Computed values

formula; symmetry; case; theory; remark; result; experiment
InSb; -; -; r2SCAN; doubtful: it includes the strain energy of another functional's geometry; heat of formation -0.2 eV atom⁻¹; formation enthalpy -7.44 kcal/mol (298 K)
rhombohedral MgS2(11-20) surface; R-3m; t_film = 5.9 Å; HSE06; -; calculated energy gap 2.1 eV; -
tetragonal Sr4HfTiZr2O12; P4/m; -; PBE; -; calculated energy gap 2.8 eV; -
tetragonal VTaO4; I-4m2; -; PBEsol; -; "density of states N(E) averaged over approximately E_F ± 0.2 eV 0.490 states/eV per atom; degree of spin polarisation around E_F 90.63 %; highest spin moment of any atom 1.765 Bohr magnetons"; -
α-SnO; -; free-standing 2D crystal, 2-layer stack; LDA; -; valence band maximum below the vacuum level 4.8 eV; SnO (P4/nmm): ionisation energy 4.65 eV (film, p-type, measured in air, photoelectron spectroscopy in air)
triclinic BaSr3Sn4O8; P1; -; PBEsol; doubtful; hole effective mass (harmonic mean over directions) 0.801 m_0; -
cubic MnRh(110) surface; Pm-3m; t_film = 8.4 Å; SevenNet-0 (machine-learned potential); -; E_surf 1.5 J/m²; -
ZnSiPAs; Cc; (010) surface, 11.6 Å film; r2SCAN; -; "average nearest-neighbor distance ⟨d_NN⟩ 2.296 Å; film thickness (nucleus to nucleus) 10.57 Å; minimum distance between any two atoms 2.220 Å"; -
orthorhombic Cd3Ag3In2; Fmmm; -; PBEsol; -; cell volume per atom 19 Å³/atom; -
monoclinic GeSi2N4; Pm; point defect C_N (site 3 of 8), 6.25% C doping; PBE; -; "lattice parameter a 7.864 Å; b-axis length 3.005 Å; c-axis lattice parameter 7.834 Å; doped-site bond distance d_avg, averaged over the 3 nearest neighbours 1.833 Å; relative change in volume per atom 1.339 %"; -
triclinic Al5Ga7C3; P1; -; PBE; -; cell volume per atom 20 Å³/atom; -
monoclinic ZrTiO4; P2/c; point defect V_Zr^0, 36-atom cell, μ_i = μ_i(pure element); MACE-MPA-0 (machine-learned potential); -; formation enthalpy 12.8 eV; -
monoclinic SnGeTe2(010) surface; Cm; t_film = 4.3 Å; PBE; -; electron affinity χ 3.9 eV; -
orthorhombic In5As3Sb2(100) surface; Imm2; t_film = 4.5 Å; PBE; -; calculated energy gap 1.3 eV; InAs0.6Sb0.4 (random alloy without CuPt ordering, F-43m): band gap 0.12 eV (film, 13 K, photoluminescence)
bcc Fe; Im-3m; -; r2SCAN; -; "total magnetization of the cell 42.33 Bohr magnetons; highest spin moment of any atom 2.715 Bohr magnetons"; ordered moment 2.2 μB (for Fe, neutron scattering)
monoclinic Pt4GeSi; C2/m; point defect In_Si, 1 in every 4 substituted; revPBE; -; density of states N(E) averaged over approximately E_F ± 0.4 eV 0.295 states/eV per atom; -